titanite-type CaSi2O5 (space group C2/c), at 600 K; r2SCAN meta-GGA; lattice thermal conductivity: 5.8 W/(m K); isotopically pure lattice thermal conductivity: 5.8 W/(m K); lattice thermal conductivity in 100 nm grains: 4.8 W/(m K); lattice thermal diffusivity: 1.6 mm²/s; isochoric heat capacity: 3.59 MJ/(m³ K); heat capacity weighted anharmonic linewidth percent of frequency: 2.9
orthorhombic BaZnMnSe<sub>3</sub> (space group Cmcm, #63), temp. 300 K; r2SCAN+rVV10; lattice thermal conductivity (a): 1.7 W/(m K); lattice thermal conductivity (b): 1.0 W/(m K); lattice thermal conductivity (c): 0.83 W/(m K)
cubic Ba<sub>2</sub>HfSnO<sub>6</sub> (space group Fm-3m, #225), temp. 600 K; r2SCAN meta-GGA; lattice thermal conductivity: 4.4 W/(m K); isotopically pure lattice thermal conductivity: 4.4 W/(m K); lattice thermal conductivity in 100 nm grains: 3.5 W/(m K); lattice thermal diffusivity: 1.6 mm²/s; isochoric heat capacity: 2.74 MJ/(m³ K); heat capacity weighted anharmonic linewidth percent of frequency: 3.8
tetragonal Fe<sub>2</sub>SeS (space group P4mm, #99), temp. 600 K; r2SCAN+rVV10; lattice thermal conductivity: 2.5 W/(m K); isotopically pure lattice thermal conductivity: 2.5 W/(m K); lattice thermal conductivity in 100 nm grains: 1.9 W/(m K); lattice thermal diffusivity: 1.2 mm²/s; isochoric heat capacity: 2.06 MJ/(m³ K); heat capacity weighted anharmonic linewidth percent of frequency: 3.7
orthorhombic AlOCl (space group Pca2<sub>1</sub>, #29), temp. 600 K; r2SCAN+rVV10; lattice thermal conductivity (c): 4.5 W/(m K)
Sr8Fe2Ru2O13 (space group C2/m), at 600 K; r2SCAN+U; lattice thermal conductivity (a): 1.9 W/(m K); lattice thermal conductivity (b): 2.2 W/(m K); lattice thermal conductivity (c): 2.1 W/(m K)
AlMnGd3S7 (space group P63, hexagonal), T/K = 600; r2SCAN meta-GGA; lattice thermal conductivity (a): 0.87 W/(m K); lattice thermal conductivity (b): 0.87 W/(m K); lattice thermal conductivity (c): 1.2 W/(m K)
MnP-type PdSi (space group Pnma), at 600 K; r2SCAN meta-GGA (remark: metallic, and in good metals electrons carry most of the heat; by r2SCAN, their part is 49 W/(m K) at 300 K; the lattice part leaves out scattering by electrons, so may be too high); lattice thermal conductivity (a): 3.2 W/(m K); lattice thermal conductivity (b): 2.9 W/(m K); lattice thermal conductivity (c): 3.2 W/(m K)
monoclinic Ag<sub>2</sub>Cu<sub>2</sub>TeO<sub>6</sub> (space group C2/m, #12), temp. 300 K; r2SCAN meta-GGA; lattice thermal conductivity: 5.7 W/(m K); isotopically pure lattice thermal conductivity: 5.8 W/(m K); lattice thermal conductivity in 100 nm grains: 4.2 W/(m K); lattice thermal diffusivity: 2.4 mm²/s; isochoric heat capacity: 2.40 MJ/(m³ K); heat capacity weighted anharmonic linewidth percent of frequency: 3.3
FeP4 (space group C2221), at 600 K; r2SCAN meta-GGA; lattice thermal conductivity (a): 18 W/(m K); lattice thermal conductivity (b): 16 W/(m K); lattice thermal conductivity (c): 14 W/(m K)
trigonal MgZnSeS (space group P3m1, #156), temp. 300 K; r2SCAN meta-GGA; lattice thermal conductivity (a): 19 W/(m K); lattice thermal conductivity (b): 19 W/(m K); lattice thermal conductivity (c): 14 W/(m K)
double perovskite Sr<sub>2</sub>ScSbO<sub>6</sub> (space group P2<sub>1</sub>/c, #14), temp. 300 K; r2SCAN meta-GGA; lattice thermal conductivity: 3.5 W/(m K); isotopically pure lattice thermal conductivity: 3.5 W/(m K); lattice thermal conductivity in 100 nm grains: 2.7 W/(m K); lattice thermal diffusivity: 1.4 mm²/s; isochoric heat capacity: 2.53 MJ/(m³ K); heat capacity weighted anharmonic linewidth percent of frequency: 2.5
trigonal Zn<sub>5</sub>SeS<sub>4</sub> (space group P3m1, #156), temp. 600 K; r2SCAN meta-GGA; lattice thermal conductivity: 8.2 W/(m K); isotopically pure lattice thermal conductivity: 8.4 W/(m K); lattice thermal conductivity in 100 nm grains: 4.0 W/(m K); lattice thermal diffusivity: 4.1 mm²/s; isochoric heat capacity: 2.00 MJ/(m³ K); heat capacity weighted anharmonic linewidth percent of frequency: 4.1
rhombohedral CaZrO<sub>3</sub> (space group R3c, #161), temp. 300 K; r2SCAN meta-GGA; lattice thermal conductivity: 8.7 W/(m K); isotopically pure lattice thermal conductivity: 8.8 W/(m K); lattice thermal conductivity in 100 nm grains: 5.5 W/(m K); lattice thermal diffusivity: 3.5 mm²/s; isochoric heat capacity: 2.50 MJ/(m³ K); heat capacity weighted anharmonic linewidth percent of frequency: 1.9; vs measured: CaZrO3 (Pnma): thermal conductivity = 4.6 W/(m K) (commercial dielectric ceramic grade)
monoclinic LaSbO<sub>4</sub> (space group P2<sub>1</sub>/c, #14), temp. 600 K; r2SCAN meta-GGA; lattice thermal conductivity: 1.6 W/(m K); isotopically pure lattice thermal conductivity: 1.6 W/(m K); lattice thermal conductivity in 100 nm grains: 1.4 W/(m K); lattice thermal diffusivity: 0.63 mm²/s; isochoric heat capacity: 2.59 MJ/(m³ K); heat capacity weighted anharmonic linewidth percent of frequency: 3.8
orthorhombic Zr<sub>2</sub>S (space group Pnnm, #58), temp. 600 K; r2SCAN meta-GGA (remark: metallic, and in good metals electrons carry most of the heat; by PBEsol, their part is 6.1 W/(m K) at 300 K; the lattice part leaves out scattering by electrons, so may be too high); lattice thermal conductivity (a): 3.0 W/(m K); lattice thermal conductivity (b): 2.4 W/(m K); lattice thermal conductivity (c): 6.0 W/(m K)
SrBiFeTiO6 (space group R3), at 300 K; r2SCAN+U; lattice thermal conductivity: 2.8 W/(m K); isotopically pure lattice thermal conductivity: 2.8 W/(m K); lattice thermal conductivity in 100 nm grains: 2.0 W/(m K); lattice thermal diffusivity: 1.0 mm²/s; isochoric heat capacity: 2.70 MJ/(m³ K); heat capacity weighted anharmonic linewidth percent of frequency: 4.0
CuInSe2 (space group I-42m), at 300 K; r2SCAN+rVV10; lattice thermal conductivity (a): 2.8 W/(m K); lattice thermal conductivity (b): 2.8 W/(m K); lattice thermal conductivity (c): 0.78 W/(m K); vs measured: CuInSe2 (I-42d): thermal conductivity = 5 W/(m K) (polycrystal, 295 K, less the electrons' part, laser flash); CuInSe2 (chalcopyrite, I-42d): thermal conductivity = 3.7 W/(m K) (300 K)
MgZn2-type CrBe<sub>2</sub>, temp. 300 K; r2SCAN meta-GGA; lattice thermal conductivity (a): 44 W/(m K); lattice thermal conductivity (b): 44 W/(m K); lattice thermal conductivity (c): 50 W/(m K)
monoclinic RhSnS (space group P2<sub>1</sub>/c, #14), temp. 300 K; r2SCAN meta-GGA; lattice thermal conductivity: 14 W/(m K); isotopically pure lattice thermal conductivity: 14 W/(m K); lattice thermal conductivity in 100 nm grains: 6.3 W/(m K); lattice thermal diffusivity: 7.0 mm²/s; isochoric heat capacity: 2.02 MJ/(m³ K); heat capacity weighted anharmonic linewidth percent of frequency: 0.66
rhombohedral B<sub>4</sub>C (space group R-3m, #166), temp. 300 K; r2SCAN meta-GGA; lattice thermal conductivity: 170 W/(m K); isotopically pure lattice thermal conductivity: 200 W/(m K); lattice thermal conductivity in 100 nm grains: 48 W/(m K); lattice thermal diffusivity: 74 mm²/s; isochoric heat capacity: 2.33 MJ/(m³ K); heat capacity weighted anharmonic linewidth percent of frequency: 0.13; vs measured: thermal conductivity = 29 W/(m K) (ceramic, hot pressed)
Mg3Al2Se6 (space group R3), at 600 K; r2SCAN+rVV10; lattice thermal conductivity (a): 2.1 W/(m K); lattice thermal conductivity (b): 2.1 W/(m K); lattice thermal conductivity (c): 2.2 W/(m K)
orthorhombic MnSb<sub>2</sub>S<sub>4</sub> (space group Pnma, #62), temp. 300 K; r2SCAN meta-GGA; lattice thermal conductivity: 1.4 W/(m K); isotopically pure lattice thermal conductivity: 1.4 W/(m K); lattice thermal conductivity in 100 nm grains: 1.1 W/(m K); lattice thermal diffusivity: 0.83 mm²/s; isochoric heat capacity: 1.67 MJ/(m³ K); heat capacity weighted anharmonic linewidth percent of frequency: 4.8
tetragonal CdZnSe<sub>2</sub> (space group I-42d, #122), temp. 300 K; r2SCAN+rVV10; lattice thermal conductivity: 5.6 W/(m K); isotopically pure lattice thermal conductivity: 5.7 W/(m K); lattice thermal conductivity in 100 nm grains: 2.6 W/(m K); lattice thermal diffusivity: 3.6 mm²/s; isochoric heat capacity: 1.57 MJ/(m³ K); heat capacity weighted anharmonic linewidth percent of frequency: 1.9
Mg6CdZnO8 (space group P4/mmm), at 600 K; r2SCAN meta-GGA; lattice thermal conductivity: 4.8 W/(m K); isotopically pure lattice thermal conductivity: 4.8 W/(m K); lattice thermal conductivity in 100 nm grains: 3.5 W/(m K); lattice thermal diffusivity: 1.2 mm²/s; isochoric heat capacity: 3.89 MJ/(m³ K); heat capacity weighted anharmonic linewidth percent of frequency: 6.9
EuSbO4 (space group P21/c), at 300 K; r2SCAN meta-GGA; lattice thermal conductivity: 5.6 W/(m K); isotopically pure lattice thermal conductivity: 5.7 W/(m K); lattice thermal conductivity in 100 nm grains: 3.6 W/(m K); lattice thermal diffusivity: 2.3 mm²/s; isochoric heat capacity: 2.47 MJ/(m³ K); heat capacity weighted anharmonic linewidth percent of frequency: 1.6
monoclinic Ca<sub>2</sub>LaInSe<sub>4</sub> (space group P2/m, #10), temp. 300 K; r2SCAN+rVV10 (remark: These force constants put the top of the spectrum at 230 cm⁻¹, where frozen waves give 243, so the fit is doubtful); lattice thermal conductivity: 1.9 W/(m K); isotopically pure lattice thermal conductivity: 1.9 W/(m K); lattice thermal conductivity in 100 nm grains: 1.6 W/(m K); lattice thermal diffusivity: 1.3 mm²/s; isochoric heat capacity: 1.43 MJ/(m³ K); heat capacity weighted anharmonic linewidth percent of frequency: 2.2
tetragonal TlPrMo<sub>2</sub>O<sub>8</sub> (space group P4/nnc, #126), temp. 300 K; r2SCAN meta-GGA; lattice thermal conductivity (a): 1.1 W/(m K); lattice thermal conductivity (b): 1.1 W/(m K); lattice thermal conductivity (c): 1.3 W/(m K)
orthorhombic SiTe (space group Cmc2<sub>1</sub>, #36), temp. 600 K; r2SCAN+rVV10; lattice thermal conductivity (a): 5.8 W/(m K); lattice thermal conductivity (b): 0.69 W/(m K); lattice thermal conductivity (c): 6.3 W/(m K)
pre-perovskite PbTiO<sub>3</sub> (space group I4/m, #87), temp. 300 K; r2SCAN meta-GGA; lattice thermal conductivity: 1.7 W/(m K); isotopically pure lattice thermal conductivity: 1.7 W/(m K); lattice thermal conductivity in 100 nm grains: 1.5 W/(m K); lattice thermal diffusivity: 0.76 mm²/s; isochoric heat capacity: 2.25 MJ/(m³ K); heat capacity weighted anharmonic linewidth percent of frequency: 4.8; vs measured: PbTiO3 (P4mm): thermal conductivity = 2 W/(m K) (single crystal)
rhombohedral Cu<sub>3</sub>TaTe<sub>3</sub>S (space group R3m, #160), temp. 600 K; r2SCAN+rVV10; lattice thermal conductivity: 2.4 W/(m K); isotopically pure lattice thermal conductivity: 2.4 W/(m K); lattice thermal conductivity in 100 nm grains: 1.6 W/(m K); lattice thermal diffusivity: 1.4 mm²/s; isochoric heat capacity: 1.68 MJ/(m³ K); heat capacity weighted anharmonic linewidth percent of frequency: 4.4
monoclinic TlFeSe<sub>2</sub> (space group C2/m, #12), temp. 300 K; r2SCAN+rVV10; lattice thermal conductivity (a): 0.30 W/(m K); lattice thermal conductivity (b): 1.4 W/(m K); lattice thermal conductivity (c): 0.28 W/(m K)